Computed values

Calculations on Ba2AlNbO6 (Fm-3m) with r2SCAN meta-GGA (remark: without LO-TO splitting) yield a highest Γ-point phonon frequency of 761 cm⁻¹.

With DFT (PBEsol), we obtain for InTi$_4$C$_2$Se (P$\bar{6}$m2) a room-temperature resistivity of 16.3 micro-ohm cm.

With r2SCAN meta-GGA, we obtain for AuLaO2 (P63/mmc) (remark: without LO-TO splitting) a highest Γ-point phonon frequency of 419 cm⁻¹.

Calculations on Al$_2$CdSeTe$_3$ (P1) with HSE06 hybrid DFT yield a calculated E$_{gap}$ of 2.50 eV.

With optB86b-vdW, we obtain for Al$_2$Mg$_2$Sr (I4/mmm) a mean atomic volume of 25.3 Å³/atom.

Calculations on GaCu$_2$Ti (F$\bar{4}$3m) with r2SCAN meta-GGA yield an electron-phonon interaction constant lambda of 0.416 and an electron MFP at room temperature of 5.144 nm.

With SevenNet-0 (machine-learned potential), we obtain for Al3GaS4Te2 (Cm) a bulk elastic modulus of 26 GPa.

With DFT (PBEsol), we obtain for BaSiP$_2$O$_8$ (C2/m) (pressure: 6 GPa) (remark: without LO-TO splitting) a highest Γ-point phonon frequency of 1205 cm⁻¹.

Calculations on BiSb$_3$Te$_4$S$_2$ (Pm) with HSE06+D3(BJ) (remark: doubtful: the gap is so narrow that the bands may be inverted) yield an average electron effective mass of 0.08 m0.

With r2SCAN meta-GGA, we obtain for Cd4S2SeTe (R3m) (-0.75% uniaxial strain along [1-100]) (remark: without LO-TO splitting) a highest Γ-point phonon frequency of 288 cm⁻¹.

Calculations on Al$_2$Rh$_4$NbTi (Pmm2) (at the lattice parameters of TiNbCo$_4$Al$_2$) with r2SCAN meta-GGA yield a mean NN distance of 2.491 Å and a ⟨d⟩ from the Rh site to its 12 NNs of 2.619 Å.

With HSE06+BSE, we obtain for Al$_2$GaScN$_4$ (P3m1) (-0.5% [0001] uniaxial strain) a binding energy of the first direct exciton of 0.348 eV, a lowest bright exciton energy of 3.948 eV and a refractive index at 589 nm including excitonic effects of 2.442.

Calculations on AlGa$_2$Ni$_2$ (P$\bar{3}$m1) (biaxial ε$_∥$ = -0.5%, (0001) plane) with r2SCAN meta-GGA yield a lattice parameter along the a axis of 3.994 Å, a c lattice constant of 4.846 Å, a density of 7.038 g/cm^3, a mean NN distance of 2.412 Å, a minimum first-shell coordination distance d$_{min}$ of Ga of 2.420 Å and a d$_{max}$ from Ga to its first coordination shell of 2.882 Å.

Calculations on InCuAgHf (F$\bar{4}$3m) with DFT-LDA yield a mean atomic volume of 16.7 Å³/atom.

With DFT (PBEsol), we obtain for ScBN$_2$ (R3m) (remark: without LO-TO splitting) a highest Γ-point phonon frequency of 1098 cm⁻¹.

Calculations on NiAuY (Imma) with DFT (PBEsol) yield a polycrystalline longitudinal elastic wave velocity v$_l$ of 4.264 km s⁻¹, a speed of sound (shear waves, polycrystal) of 2.152 km s⁻¹ and an elastic Debye temperature θ$_D$ of 276.8 K.

Calculations on CuAl2-type Ta2Ni (I4/mcm) (-1.5% biaxial strain in the (001) plane) with HSE06 hybrid DFT yield a calculated E$_{gap}$ of 0.00 eV. In experiments on unstrained Ta2Ni (C16, I4/mcm), the band gap is 0 eV (a metal, no gap).

Calculations on AlSrNaH$_6$ (F$\bar{4}$3m) with DFT-LDA yield an average electron effective mass of 0.50 m0.

With MS1, we obtain for InMg$_2$Rh$_3$ (P$\bar{3}$m1) a mean atomic volume of 15.3 Å³/atom.

Calculations on Sn5S2Se3 (I4/mmm) with DFT (PBEsol) yield a mean atomic volume of 25.2 Å³/atom.

Calculations on ordered Cd$_{0.75}$Zn$_{0.25}$O (R3m) with HSE06 hybrid DFT yield a calculated E$_{gap}$ of 1.13 eV. As measured, Cd0.75Zn0.25O (alloy, Fm-3m) has an optical gap of 2.8 eV.

Calculations on monoclinic NbAlO$_4$ with r2SCAN meta-GGA yield a ⟨d⟩ from the Al site to its 6 NNs of 1.910 Å.

Calculations on Mg$_2$CaBaSr$_2$P$_2$As$_2$ (Cm) with DFT (PBEsol) (remark: doubtful) yield a relative permittivity ε$_r$ (electronic contribution, averaged over directions) of 8.837 and a direction-averaged n(0) of 2.973.

Calculations on InScY$_2$N$_4$ (P4mm) with DFT (PBEsol) yield a bulk elastic modulus of 176 GPa.

With PET-OMat-S (machine-learned potential), we obtain for InGeSb$_2$ (R$\bar{3}$m) an elastic constant C$_{44}$ of 26.18 GPa, a Voigt-Reuss-Hill Poisson ratio ν$_{VRH}$ of 0.374, a polycrystalline longitudinal elastic wave velocity v$_l$ of 3.195 km s⁻¹, a speed of sound (shear waves, polycrystal) of 1.435 km s⁻¹ and an elastic Debye temperature θ$_D$ of 161.1 K.

With DFT (PBEsol), we obtain for VMg$_4$PAs$_6$ (Cm) (remark: without LO-TO splitting) a highest Γ-point phonon frequency of 384 cm⁻¹.

Calculations on Cu$_2$SbPS$_8$ (C2) with r²SCAN+D3(BJ) (remark: without LO-TO splitting) yield a highest Γ-point phonon frequency of 608 cm⁻¹.

With HSE06 hybrid DFT, we obtain for NbRh3Ga2 (P4/mmm) (on the lattice of VRh3Ga2) (remark: without LO-TO splitting) a highest Γ-point phonon frequency of 271 cm⁻¹.

With r2SCAN meta-GGA, we obtain for SnSrAuAgCl$_6$ (R3) an average electron effective mass of 0.77 m0.

Calculations on MoHfS$_3$Te (P3m1) (pressure: 0.5 GPa) with r²SCAN+D3(BJ) yield a lattice parameter along the a axis of 3.358 Å, a c lattice constant of 12.90 Å, a density of 6.567 g/cm^3, a mean NN distance of 2.531 Å, a minimum first-shell coordination distance d$_{min}$ of S of 2.448 Å and a d$_{max}$ from S to its first coordination shell of 2.465 Å.

With r2SCAN meta-GGA, we obtain for La$_2$Si$_2$O$_7$ (C2/m) a ΔE$_f$ of -3.43 eV per atom.

With DFT-LDA, we obtain for MoNi4 (I4/m) a N(E) within ~0.2 eV of E$_F$ of 0.984 states/eV per atom.